First-principles data

Task: estimate the DFT-PBE result for a C-on-N substitution (next to 3 Si) in Ge3Si3N8 (#174) (doped with 12.5% carbon).
Answer: calculated E_LUMO − E_HOMO 0.000 eV

Q: What does hybrid DFT (HSE06) give for a (11-20)-oriented surface of BaSrCuO2Br (#160) (8.2 Å slab)?
A: The calculated direct band gap is 2.890 eV.

Q: What does DFT-PBEsol give for a (010)-oriented surface of Al4AsSb3 (#8) (8.6 Å slab)?
A: The VBM depth below vacuum is 5.00 eV.

Experiment gives bulk Sr (Fm-3m) a band gap of 0 eV (a metal, no gap).
Task: estimate the DFT (LDA) result for the (110) surface of Sr (Im-3m) (6.6 Å film).
Answer: calculated bandgap energy 0.00 eV